Simulation summary

According to MACE-MPA-0+D3(BJ) (machine-learned potential), ordered In₀.₇₅Ga₀.₂₅Te₀.₅Se₀.₅ [P3m1, trigonal] has a bulk modulus of 28 GPa.
According to Stillinger-Weber (force field), ordered Cd₀.₇₅Zn₀.₂₅Te₀.₂₅S₀.₂₅Se₀.₅ [Cm, monoclinic] has a bulk modulus of 57 GPa.
According to PET-OMat-S (machine-learned potential), W12TaMo [P-1] has a bulk modulus of 284 GPa.
At the PET-MAD-S 1.6 (machine-learned potential) level, B₃Ga₂InN₃P₃ [P31m, trigonal] shows a bulk modulus of 154 GPa.
According to PBE, TaMoN2 [P-3m1] has a bulk modulus of 335 GPa.
According to PBEsol, Cd2Zn2S3Se [Pm] has a bulk modulus of 65 GPa.
At the SevenNet-0 (machine-learned potential) level, WSiC2 [P3m1] shows a bulk modulus of 225 GPa.
At the PET-OMat-S+D3(BJ) (machine-learned potential) level, Br₅IMg₂Pb [Pm, monoclinic] shows a bulk modulus of 18 GPa.
At the PET-OMAD-S (machine-learned potential) level, Al₃C₃In [P6̄m2, hexagonal] shows a bulk modulus of 127 GPa.
According to LDA, YTaC2 [R-3m] has a bulk modulus of 236 GPa.
According to PET-MAD-S 1.6 (machine-learned potential), ordered In₀.₄Al₀.₆As₀.₈Sb₀.₂ [R3m, rhombohedral] has a bulk modulus of 59 GPa.
According to PET-OMat-S (machine-learned potential), B2 ScAl [Pm-3m] has a bulk modulus of 77 GPa.
In the lab, CoFe (Pm-3m) shows a bulk modulus of 188 GPa (300 K). According to r2SCAN, B2 CoFe [Pm3̄m, cubic] has a bulk modulus of 199 GPa.
According to PET-OMAD-S (machine-learned potential), ordered Ta₀.₅Nb₀.₅C [C2/m, monoclinic] has a bulk modulus of 292 GPa.
According to PET-OMat-S (machine-learned potential), CaNiP₂Zn [I4̄m2, tetragonal] has a bulk modulus of 72 GPa.
According to PET-OMat-S (machine-learned potential), CsInTe₃ [P2₁/c, monoclinic] has a bulk modulus of 6 GPa.